Calculated properties

AgIr7 (space group P4/mmm) was studied in GFN1-xTB (tight binding), where its atomic volume equals 15.6 A^3/atom.

Within DFT (LDA), AlGaHgS3Se (space group P1) (biaxially strained by -2% in the (010) plane) is found to have an atomic volume of 21.7 A^3/atom.

AgPt intermetallic (space group P4/nmm) (superlattice period 2 + 2) was studied in HSEsol+SOC, where its atomic volume equals 15.6 A^3/atom.

Within PET-MAD-S 1.6 (machine-learned potential), epsilon-titanium monoxide (biaxially strained by -1.6% in the (10-10) plane) is found to have an atomic volume of 10.0 A^3/atom. Measurements on unstrained TiO (Fm-3m) find a volume of 9.11 Å³/atom (diffraction).

Within MEAM (force field), Pt (space group Fm-3m) is found to have an atomic volume of 15.0 A^3/atom. In the lab, it shows a volume of 15.08 Å³/atom (diffraction).

monoclinic Pt3Si was studied in BEEF-vdW, where its atomic volume equals 15.4 A^3/atom.

Ca2SCl2 (space group P-3m1) was studied in rVV10, where its atomic volume equals 25.6 A^3/atom.

boron monoselenide (BSe) (space group R-3m) (biaxially strained by +1% in the (0001) plane) was studied in DFT (LDA), where its atomic volume equals 15.9 A^3/atom.

CrCoNi2 (space group P4/mmm) was studied in DFT-PBEsol (remark: doubtful), where its atomic volume equals 10.5 A^3/atom.

Within PET-OMAD-S (machine-learned potential), ZnCu2GeTe3S (space group Cm) (ε_[010] = +3.6%, uniaxial) is found to have an atomic volume of 24.7 A^3/atom.

FeAsTe (space group P21/c) was studied in HSEsol, where its atomic volume equals 17.1 A^3/atom.

Within SevenNet-0 (machine-learned potential), In3Sc2Os intermetallic (space group P4/mmm) is found to have an atomic volume of 22.0 A^3/atom.

TaNbCo4Al6 intermetallic (space group I4/mmm) (biaxially strained by +0.5% in the (100) plane) was studied in r2SCAN+SOC, where its atomic volume equals 13.1 A^3/atom.

Within DFT (LDA), HfSi2GeO8 (space group Cmmm) is found to have an atomic volume of 9.2 A^3/atom.

MgSn2Bi2 intermetallic (space group Cmc21) was studied in DFT-PBEsol, where its atomic volume equals 28.0 A^3/atom.

Within MACE-MPA-0 (machine-learned potential), BeZnSe2 (beryllium zinc selenide) (space group Pna21) is found to have an atomic volume of 20.5 A^3/atom.

AgFr2AsCl6 (space group Fm-3m) (biaxially strained by -2.4% in the (001) plane) was studied in DFT-PBEsol, where its atomic volume equals 27.1 A^3/atom.

MgHfN2 (magnesium hafnium nitride) (space group R-3m) (ε_[0001] = -0.5%, uniaxial) was studied in DFT-PBEsol, where its atomic volume equals 11.1 A^3/atom.

Within DFT-r2SCAN, BaCdAu2Zn (space group F222) is found to have an atomic volume of 24.4 A^3/atom.

AlPS4 (space group I222) was studied in PET-OMAD-S+D3(BJ) (machine-learned potential) (remark: doubtful: it relaxed to a cell whose proportions differ from the given one's by over 8%), where its atomic volume equals 21.8 A^3/atom. In experiments on AlPS4 (P222), the volume is 23.99 Å³/atom (diffraction).

SnSi2 (tin silicide) (space group I41/amd) was studied in PET-OMat-S (machine-learned potential), where its atomic volume equals 25.1 A^3/atom.

Within PET-MAD-S 1.6 (machine-learned potential), perovskite potassium magnesium fluoride is found to have an atomic volume of 12.6 A^3/atom. In experiments on KMgF3 (Pm-3m), the volume is 12.70 Å³/atom (diffraction).

SiGeC2 (space group Ama2) was studied in rev-vdW-DF2, where its atomic volume equals 14.2 A^3/atom.

InGa3P4 (indium gallium phosphide) (space group P3m1) was studied in DFT-PBEsol, where its atomic volume equals 21.4 A^3/atom.

TaTiGe (space group I4/mmm) was studied in HSE12s, where its atomic volume equals 16.1 A^3/atom.

Within DFT-PBEsol, TiCo2Al2 intermetallic (space group I4/mmm) is found to have an atomic volume of 13.0 A^3/atom.

TiRhCuPb intermetallic (space group F-43m) was studied in MACE-MPA-0 (machine-learned potential), where its atomic volume equals 16.6 A^3/atom.

Within DFT-PBEsol, AlInSb2 (space group P-4m2) is found to have an atomic volume of 31.7 A^3/atom.

Within DFT-PBEsol, HfTiAu2 intermetallic (space group P4mm) is found to have an atomic volume of 17.6 A^3/atom.

Within GFN1-xTB (tight binding), In4P2AsSb (space group P-4m2) is found to have an atomic volume of 28.7 A^3/atom.

Within DFT-HSE06, TiRb2Br4I2 (space group C2/m) is found to have an atomic volume of 37.8 A^3/atom.

Within DFT-HSE06, CdMg3Se2Te2 (space group R3m) is found to have an atomic volume of 30.5 A^3/atom.